Within PET-OMat-S (machine-learned potential), YScC (P2/m) (+2.4% uniaxial strain along [010], other dimensions held) (remark: without LO-TO splitting) is found to have an ω_max(Γ) of 502 cm^-1.

monoclinic Sc3Se2S2 (C2/m, no. 12) was studied in DFT-r2SCAN, where its average volume per atom equals 21.3 Å³ per atom.

orthorhombic Hf2SiGe (Amm2, no. 38) was studied in DFT-PBEsol, where its lowest zone-centre optic mode frequency (negative when imaginary) equals 103.1 cm^-1, its electron-phonon coupling constant λ equals 0.177 and its average distance an electron travels between collisions at room temperature equals 17.04 nm.

D0c Pt3Al was studied in DFT-r2SCAN, where its E_form equals -0.73 eV/atom. Experimentally, Pt3Al (P4/mbm) has a formation enthalpy of -280 kJ/mol (quoted from the de Boer 1988 and Pretorius 1991 compilations).

Within TASK, fluorite-type SrCl2 (biaxially strained by +2.4% in the (111) plane) is found to have a calculated minimum direct band gap of 7.874 eV. In experiments on unstrained SrCl2 (Fm-3m), the band gap is 7.5 eV (Cl K and L2).

InGaN2 (I-42d) (-1% biaxial strain in the (001) plane) was studied in rSCAN, where its calculated energy gap equals 0.83 eV. When In0.5Ga0.5N (alloy, wurtzite, P63mc) is measured, the band gap is 1.75 eV (film, 295 K, optical absorption).

Within HISS, monoclinic FeC2N2S2 (C2/m, no. 12) (uniaxially strained by +1.5% along [100], zero transverse strain) (remark: not the ground state) is found to have a largest local magnetic moment (spin contribution) of 3.507 Bohr magnetons. When unstrained FeC2N2S2 (C2/m) is measured, the ordered moment is 4.95 μB (for Fe, 10 K, neutron powder diffraction).

Within PBE0, monoclinic Zn2SnSeS3 (Cm, no. 8) is found to have a calculated minimum direct band gap of 3.293 eV.

LiO (P42/mnm) was studied in DFT-PBEsol, where its average volume per atom equals 9.7 Å³ per atom. In the lab, LiO (P63/mmc) shows a volume of 8.47 Å³/atom (diffraction).

monoclinic Fr3HBrCl (C2/m, no. 12) was studied in rMS-RPBEl, where its electron effective mass m* equals 0.48 m0.

Within r²SCAN+rVV10, trigonal InGeCrF6 (P3, no. 143) (remark: doubtful) is found to have an average volume per atom of 15.9 Å³ per atom.

Within WC, rhombohedral InGa3P2As2 (R3m, no. 160) (strained +3.38% in shear between [0001] and [1-100]) is found to have a ΔE vs. the undeformed cell of 2.916 meV/atom and a shear stress τ of 1.200 GPa.

monoclinic Bi3SbTe6 (Cm, no. 8) was studied in MACE-MPA-0+D3(BJ) (machine-learned potential), where its average volume per atom equals 34.0 Å³ per atom.

Within DFT-HSE06, orthorhombic Mg5Y (Cmmm, no. 65) (strained +3.6% in shear between [001] and [100]) is found to have a calculated energy gap of 0.00 eV.

tetragonal TiPtAl2 (P4/mmm, no. 123) (in the unit cell of TiCuAl2) was studied in DFT-r2SCAN, where its nearest-neighbor distance averaged over all atoms equals 2.715 Å and its avg. NN distance at the Pt site (12 neighbors) equals 2.735 Å.

iridarsenite (IrAs2) (P21/c) was studied in DFT (LDA), where its calculated energy gap equals 0.88 eV. Measurements on IrAs2 (P21/c) find an optical gap of 1.0 eV (298 K, approximate).

monoclinic SnGe5P6 (Cm, no. 8) was studied in rVV10, where its average volume per atom equals 23.5 Å³ per atom.

Within DFT-PBEsol, trigonal KNaAg2Se2 (P-3m1, no. 164) (remark: without LO-TO splitting) is found to have an ω_max(Γ) of 168 cm^-1.

cubic Li2PtSn (F-43m, no. 216) was studied in vdW-DF2, where its calculated energy gap equals 0.00 eV.

Within DFT-PBEsol, hexagonal Ti3Pt2CoAl3 (P-62m, no. 189) is found to have a N(E) within ~0.2 eV of EF of 0.611 states/eV per atom.

Within DFT-PBEsol, tetragonal Y6Co4NiPd (I4/mmm, no. 139) (+2.4% [100] uniaxial strain) is found to have a N(E) within ~0.4 eV of EF of 0.623 states/eV per atom, a spin polarisation near the Fermi level of -5.17 %, a largest local magnetic moment (spin contribution) of 0.769 Bohr magnetons, a ΔE vs. the undeformed cell of 3.236 meV/atom and a uniaxial tensile stress (negative in compression) of 2.391 GPa.

Within DFT-PBEsol, orthorhombic CsCu2VS4 (Ama2, no. 40) is found to have a compression modulus of 25 GPa.

trigonal Co2In2Ge (P-3m1, no. 164) was studied in DFT-PBEsol, where its elastic stiffness coefficient c33 equals 173.2 GPa, its elastic stiffness coefficient c44 equals 81.38 GPa, its Poisson's ratio from the Hill-averaged bulk and shear moduli equals 0.303, its aggregate compressional wave velocity VP equals 4.875 km s⁻¹, its transverse acoustic velocity vT in polycrystalline form equals 2.594 km s⁻¹ and its θD from elastic constants equals 344.9 K.

Within LDA (VWN), LiScPtSi (F-43m) (remark: doubtful) is found to have an electron effective mass m* of 0.86 m0.

Within DFT-PBEsol, BaRhIrSn2 (I-4m2) is found to have a N(E) within ~0.2 eV of EF of 0.414 states/eV per atom, a shear modulus (VRH average) of 40.11 GPa, a Young's modulus (Voigt–Reuss–Hill average) of 102.7 GPa, an elastic stiffness coefficient c11 of 136.8 GPa, an elastic stiffness coefficient c12 of 61.83 GPa and an elastic stiffness coefficient c13 of 55.97 GPa.

trigonal Mg2SiO4 (P-3m1, no. 164) (+2.4% [11-20] uniaxial strain) was studied in rigid-ion Morse (force field), where its ΔE vs. the undeformed cell equals 1.835 meV/atom and its uniaxial tensile stress (negative in compression) equals 2.213 GPa.

rhombohedral In2Ga3P4As (R3m, no. 160) was studied in r²SCAN-L, where its hole effective mass mh* harmonically averaged over directions equals 0.214 m0.

tetragonal Ti2VNi (P4/mmm, no. 123) was studied in DFT-PBEsol, where its E_form equals -0.21 eV/atom.

rhombohedral Cu2InSnSb2 (R3m, no. 160) was studied in rev-vdW-DF2, where its calculated energy gap equals 0.00 eV.

Within optPBE-vdW, monoclinic TaVGa2 (Pm, no. 6) is found to have a N(E) within ~0.4 eV of EF of 0.475 states/eV per atom.

Within DFT-PBEsol, hexagonal Al3P2As (P6_3mc, no. 186) (remark: without LO-TO splitting) is found to have an ω_max(Γ) of 466 cm^-1.

gray As was studied in rVV10 (remark: without LO-TO splitting), where its ω_max(Γ) equals 246 cm^-1. As measured, it has a highest zone-centre phonon of 257 cm⁻¹ (A7, A1g mode, approximate, Raman spectroscopy).